Calculated properties

1. orthorhombic Zr3Pd4Bi3As in I222, No. 23: PBEsol calculated E_gap 0.35 eV
2. cubic CeO2, (110) in-plane biaxial strain of -4.5%, no out-of-plane cell relaxation: PBEsol calculated E_gap 2.18 eV; vs experimental value: unstrained CeO2 (Fm-3m): band gap 3.2 eV (bulk)
3. tetragonal Zn2Cd3Te5 in I-4m2, No. 119: DD-r2SCANH+SOC calculated E_gap 1.70 eV; vs experimental value: Zn0.40Cd0.60Te (alloy, F-43m): band gap 1.84 eV (film, 4.5 K, exciton photoluminescence plus binding energy)
4. Ba6SrCa2Zn3 in Cmm2, +3% biaxial strain in the (001) plane: vdW-DF-cx calculated E_gap 0.00 eV